Calculated properties

Q: What does DFT-PBEsol give for TaWN2 in P4/mmm?
A: The volume is 10.3 Å³/atom.

Experiment gives LiNbO3 (R3c) a volume of 10.62 Å³/atom (293 K, diffraction).
Task: estimate the r2SCAN+rVV10 result for lithium niobate in P4mm.
Answer: volume 12.8 Å³/atom

Q: What does PET-OMat-S (machine-learned potential) give for PbTi2SnO6 in P4/mmm (P = 4.5 GPa)?
A: The volume is 12.1 Å³/atom.

Task: estimate the DFT (LDA) result for Sr2ZrTiO6 in P4/mmm (P = 4 GPa).
Answer: volume 12.4 Å³/atom

In experiments on AuCu (P4/mmm) at ambient pressure, the volume is 14.39 Å³/atom (diffraction).
Q: What does DFT-PBE give for L10 AuCu in P4/mmm (at 6 GPa)?
A: The volume is 14.4 Å³/atom.

Q: What does DFT-PBE give for InGaSb2 in P3m1 (ε_[1-100] = +3%, uniaxial)?
A: The volume is 33.8 Å³/atom.

Measurements on unstrained SrS (Fm-3m) find a volume of 27.14 Å³/atom (diffraction).
Task: estimate the WC result for B1 strontium sulfide (ε_[001] = +3%, uniaxial).
Answer: volume 27.4 Å³/atom

Task: estimate the DFT-PBE result for Ga2Al2N3As in Cm.
Answer: volume 13.8 Å³/atom

Q: What does DFT-r2SCAN give for MgSnN2 in R3m?
A: The volume is 14.1 Å³/atom.

Q: What does DFT-PBE give for Ti2NbTa2C5 in R3m (ε_biax = -1% in the (0001) plane)?
A: The volume is 10.7 Å³/atom.

Q: What does DFT-PBEsol give for Na4Au3 in Cmmm (ε_biax = +0.5% in the (001) plane)?
A: The volume is 20.3 Å³/atom.

Task: estimate the MACE-MPA-0 (machine-learned potential) result for Pt6GeSi2 in P31m.
Answer: volume 15.3 Å³/atom

Task: estimate the DFT-PBE result for InGaAl2P4 in R3m (ε_biax = -1% in the (0001) plane).
Answer: volume 21.8 Å³/atom

Q: What does MACE-MPA-0 (machine-learned potential) give for MoMn5Ir2 in Amm2 (+1.6% biaxial strain in the (010) plane)?
A: The volume is 13.0 Å³/atom.

Q: What does MACE-MPA-0 (machine-learned potential) give for BAl2Sb3 in P3m1?
A: The volume is 26.1 Å³/atom.

Task: estimate the DFT (LDA) result for Sn2GeSiS8 in Cmm2.
Answer: volume 20.3 Å³/atom

When unstrained MoGe2 (Pnma) is measured, the volume is 15.65 Å³/atom (diffraction).
Q: What does CHGNet 0.3.0 (machine-learned potential) give for beta-molybdenum digermanide in I4/mmm (ε_biax = -0.5% in the (001) plane)?
A: The volume is 15.4 Å³/atom.

In the lab, unstrained BaH2 (Pnma) shows a volume of 18.54 Å³/atom (diffraction).
Q: What does DFT-PBEsol give for orthorhombic barium hydride (ε_[100] = +1.2%, uniaxial)?
A: The volume is 17.6 Å³/atom.

Task: estimate the DFT (LDA) result for AlB3N2P2 in Pmm2.
Answer: volume 13.0 Å³/atom

Task: estimate the PET-MAD-S 1.6 (machine-learned potential) result for Y3AlO6 in R3 (ε_[11-20] = -2.4%, uniaxial).
Answer: volume 12.6 Å³/atom

Q: What does PET-OMat-S (machine-learned potential) give for Hg4S2SeTe in P3m1?
A: The volume is 30.3 Å³/atom.

Q: What does PET-OMat-S (machine-learned potential) give for MnFe in P4/mmm (ε_biax = -3% in the (100) plane)?
A: The volume is 10.6 Å³/atom.

Experiment gives SnO (P4/nmm) a volume of 18.13 Å³/atom (296 K, diffraction).
Task: estimate the vdW-DF2 result for romarchite (tin monoxide) (remark: doubtful: it relaxed to a cell whose proportions differ from the given one's by over 8%).
Answer: volume 22.3 Å³/atom

Q: What does DFT-PBE give for Fe3GaP in Pm-3m?
A: The volume is 14.7 Å³/atom.

Q: What does DFT-PBEsol give for ScInAlN3 in Cm (ε_biax = -1.2% in the (001) plane)?
A: The volume is 13.1 Å³/atom.

Q: What does DFT (LDA) give for WTi3O8 in C2/m (remark: doubtful)?
A: The volume is 10.3 Å³/atom.

Q: What does SevenNet-0 (machine-learned potential) give for Pb2TiZrO6 in P4/mmm?
A: The volume is 13.7 Å³/atom.

Q: What does MACE-MPA-0+D3(BJ) (machine-learned potential) give for BaSrTiSnO6 in I-4?
A: The volume is 13.1 Å³/atom.

Task: estimate the DFT-PBE result for DyV4Al8 in I4/mmm.
Answer: volume 16.6 Å³/atom

Measurements on La2O3 (Ia-3) find a volume of 18.62 Å³/atom (diffraction).
Task: estimate the MACE-MPA-0+D3(BJ) (machine-learned potential) result for hexagonal lanthana.
Answer: volume 16.1 Å³/atom

Q: What does DFT (LDA) give for HfZrAs4 in Pmn21 (ε_biax = -3% in the (100) plane)?
A: The volume is 17.5 Å³/atom.

Task: estimate the PET-MAD-S 1.6 (machine-learned potential) result for NiZnGa2 in P-3m1 (at 6 GPa).
Answer: volume 14.9 Å³/atom